DFT results

crystal	symmetry	theory	volume per atom [Å^3/atom]	experimental value
Ga4SnSe7	Pc	OFR2	26.2	volume 26.25 Å³/atom (293 K, diffraction)
perovskite SmScO3	-	PBE+D3	12.7	volume 12.70 Å³/atom (diffraction)
defect chalcopyrite CdGa2S4	-	GGA-PBE	23.6	volume 22.37 Å³/atom (diffraction)
Li3NiCoMnO6	C2	MS2	8.3	-
kagome Fe3Sn2	R-3m	DFT-LDA	14.8	-
BeSO4	I-4	r²SCAN+rVV10	11.3	volume 11.59 Å³/atom (diffraction)
Pd2ZrIn	Fm-3m	rVV10	18.6	-
As2O5	P212121	HSEsol	12.0	volume 12.07 Å³/atom (diffraction)
NbS2Cl2	C2/m	vdW-DF3-opt2	21.3	volume 21.75 Å³/atom (diffraction)
L12 LaPd3	-	PET-OMat (a learned potential that was trained on PBE), at its own relaxed structure and not DFT's	18.9	volume 18.89 Å³/atom (diffraction)
bertrandite (Be4Si2O7(OH)2)	-	r²SCAN+D4	8.8	volume 8.94 Å³/atom (diffraction)
tetragonal GeO2	-	BLYP	10.0	volume 9.22 Å³/atom (diffraction)
monazite LaPO4	-	vdW-DF2	13.7	volume 12.66 Å³/atom (diffraction)
double perovskite Sr2YbNbO6	-	BLYP	14.6	volume 13.83 Å³/atom (295 K, diffraction)
cubic Rb2TeBr6	-	r²SCANh	35.6	-
pyrite FeS2	-	BEEF-vdW	13.4	volume 13.24 Å³/atom (diffraction)
TiN	-	vdW-DF3-opt2	9.4	volume 9.51 Å³/atom (diffraction)
orthorhombic LaGaO3	-	r²SCAN+D3	11.7	volume 11.78 Å³/atom (diffraction)
SmPd2Al3	P6/mmm	GGA-PBEsol	17.5	volume 17.76 Å³/atom (diffraction)
KH3Se2O6	Pbcn	BEEF-vdW	15.1	-
Na2Ti2Sb2O	I4/mmm	HSE06+D3	19.1	volume 20.40 Å³/atom (diffraction)
B1 BaS	-	RPBE	34.5	volume 32.58 Å³/atom (diffraction)
δ-NbN	-	BLYP	11.2	volume 10.57 Å³/atom (diffraction)
KYbSiS4	P21	revPBE+D3	23.2	volume 24.10 Å³/atom (298 K, diffraction)
β-FeSe	P4/nmm	LAK	23.5	volume 19.68 Å³/atom (293 K, diffraction)
1T-VSe2	-	DFT-LDA	18.1	-
gray antimony (Sb)	-	vdW-DF3-opt2	31.1	volume 29.99 Å³/atom (78 K, diffraction)
C54 TiSi2	-	r²SCAN-L	14.0	volume 14.14 Å³/atom (diffraction)
C15 CePt2	-	r²SCAN+D4	19.3	-
EuCdGeS4	Ama2	r²SCAN	24.0	-
BaGa2Si2O8	C2/c	r²SCAN+rVV10	14.6	volume 14.66 Å³/atom (diffraction)
HgIn2Te4	I-42m	HSE	36.0	HgIn2Te4 (I-4): volume 33.81 Å³/atom (diffraction)